formula, space group, case, functional, remark, calculated band gap by G0W0 [eV], measured
Mg3MoO6, No. 148, -, G0W0@r²SCAN, -, 4.34, -
La4Ti3O12, No. 148, -, G0W0@r²SCAN, -, 4.90, "band gap = 3.95 eV (powder, diffuse reflectance onset)"
NaHoTe2, No. 166, -, G0W0@r²SCAN, 4f levels left out, 2.43, -
YBO3 (yttrium orthoborate), No. 63, -, G0W0@r²SCAN, -, 8.25, -
GePN3, P21, -, G0W0@r²SCAN, -, 6.05, -
Y2ZrO5, No. 15, -, G0W0@r²SCAN, -, 5.38, -
SrCaSn, No. 62, against: InP, G0W0@r²SCAN, -, 0.76, -
NaBi5Nb4O18, Cm, -, G0W0@r²SCAN, -, 4.22, "Na0.5Bi2.5Nb2O9 (alloy, Aurivillius, Cmc21): optical gap = 3.46 eV (ceramic, 298 K, Tauc-Lorentz gap, spectroscopic ellipsometry)"
SrSm2S2F4, No. 139, -, G0W0@r²SCAN, 4f levels left out, 3.48, -
La2MoO6, I-42m, -, G0W0@r²SCAN, -, 5.79, "band gap = 3.65 eV (powder, absorption edge from reflection spectrum)"
CaPtO3, Cmcm, -, G0W0@r²SCAN, -, 3.06, -
PbFCl-type strontium chloride fluoride, -, atoms: as cut, G0W0@r²SCAN, -, 9.25, -
NaSrSnNbO6, No. 216, -, G0W0@r²SCAN, -, 5.56, -
Pb3(BO3)2, P-1, -, G0W0@r²SCAN, -, 3.88, -
Ba2Bi2O5, No. 14, against: water, G0W0@r²SCAN, -, 3.34, -
TlF (thallium monofluoride), No. 221, -, G0W0@r²SCAN, -, 2.68, -
Ba3Hf2O7, No. 139, -, G0W0@r²SCAN, -, 5.67, -
Bi4As2S3, No. 164, -, G0W0@r²SCAN, -, 0.88, -
CsBiCdTe3, Cmcm, "atoms: as cut, against: water", G0W0@r²SCAN, -, 1.51, -
Ba2SiTe4, No. 11, -, G0W0@r²SCAN, -, 2.34, -
Ra2WO5, No. 62, -, G0W0@r²SCAN, -, 4.63, -
Bi(N3)3 (bismuth(III) azide), No. 2, -, G0W0@r²SCAN, -, 3.96, -
LaVO4, P21/c, -, G0W0@r²SCAN, -, 5.71, "band gap = 3.4 eV (monoclinic monazite, powder, 300 K, diffuse reflectance)"
BaPbO2, No. 15, -, G0W0@r²SCAN, -, 2.89, -